With HSE, we obtain for monoclinic FKO2Se (P21/m, no. 11) a computed direct band gap of 5.213 eV.
Calculations on KSnSb (P3m1) with HSE yield a computed direct band gap of 0.675 eV.
With PBE0, we obtain for orthorhombic Hg3Pb3SeTe5 (Pmm2, no. 25) a computed direct band gap of 1.624 eV.
With TM, we obtain for tetragonal MgTe2Zn (P-4m2, no. 115) (+2.4% strain applied along the [001] axis) a computed direct band gap of 1.866 eV.
With r²SCAN, we obtain for monoclinic K2Te5 (C2/m, no. 12) a computed direct band gap of 0.630 eV.
With B3LYP, we obtain for ZrP2O6F2 (P-3m1) (+3% biaxial strain in the (0001) plane) a computed direct band gap of 5.874 eV.
Experimentally, Al0.2Ga0.8As (alloy, F-43m) has a band gap of 1.7 eV (film, host layers of quantum well solar cell). With HSE, we obtain for tetragonal AlAs5Ga4 (I-4, no. 82) a computed direct band gap of 1.668 eV.
When unstrained CdS (P63mc) is measured, the band gap is 2.42 eV. With DD-RSH-CAM, we obtain for NaCl-type CdS (+4.5% strain applied along the [001] axis) a computed direct band gap of 2.562 eV.
In experiments on unstrained CaIn2O4 (orthorhombic, Pnma), the band gap is 3.88 eV (powder, diffuse reflectance). Calculations on cubic CaIn2O4 (Fd-3m, no. 227) (under biaxial strain of -3.6% in the (001) plane) with r²SCAN yield a computed direct band gap of 2.611 eV.
Calculations on CdGa4P4Se (R3m) (+0.5% uniaxial strain along [0001]) with DD-r²SCANH yield a computed direct band gap of 2.265 eV.
Calculations on zircon-type CaCrO4 with B3LYP yield a computed direct band gap of 3.895 eV.
With GGA-PBEsol, we obtain for hexagonal BeKP (P63/mmc, no. 194) a computed direct band gap of 1.196 eV.
Calculations on orthorhombic As2Ga5PSb2 (Imm2, no. 44) with HSE yield a computed direct band gap of 0.966 eV.
With HSE, we obtain for trigonal Al3AsGaSb3 (P3m1, no. 156) (-1.2% strain applied along the [0001] axis) a computed direct band gap of 0.265 eV, a strain-induced change in total energy of 1.508 meV atom⁻¹ and an axial stress under uniaxial loading (tensile positive) of -1.440 GPa.
Calculations on RbAgH3 (I4/mmm) with HSE yield a computed direct band gap of 2.361 eV, an orientationally averaged effective hole mass (harmonic average) of 0.445 m_0, a Voigt–Reuss–Hill shear modulus of 9.58 GPa, a modulus of elasticity (Hill average) of 22.91 GPa, a c11 of 24.56 GPa and a c12 of 3.46 GPa.
Measurements on HfO3Sr (Pnma) find a band gap of 6.1 eV (film, spectroscopic ellipsometry). With HSE, we obtain for orthorhombic HfO3Sr (Cmcm, no. 63) a computed direct band gap of 5.610 eV.
With HSE, we obtain for YLaO3 (R32) a computed direct band gap of 5.725 eV.
Calculations on rhombohedral I6KLaNa2 (R3, no. 146) with DD-RSH-CAM yield a computed direct band gap of 5.905 eV.
With HSE, we obtain for monoclinic As2BrCClSr2 (Cm, no. 8) (-0.5% strain applied along the [010] axis) a computed direct band gap of 1.986 eV, a strain-induced change in total energy of 0.040 meV atom⁻¹ and an axial stress under uniaxial loading (tensile positive) of -0.086 GPa.
With vdW-DF2, we obtain for cubic ILi6NO5 (F-43m, no. 216) a computed direct band gap of 3.411 eV.
With optB88-vdW, we obtain for Au2SiS3 (Cc) a computed direct band gap of 1.777 eV.
With HSE, we obtain for cubic LiOsSiTa (F-43m, no. 216) a computed direct band gap of 2.379 eV.
With LC-ωPBE, we obtain for Sc2YAlO6 (R-3) a computed direct band gap of 11.87 eV.
With r²SCANh, we obtain for orthorhombic BeHg3S2Se2 (Fmm2, no. 42) (under biaxial strain of -2% in the (001) plane) a computed direct band gap of 1.029 eV, a strain-induced change in total energy of 3.922 meV atom⁻¹ and an average in-plane normal stress (+ tensile, − compressive) of -1.339 GPa.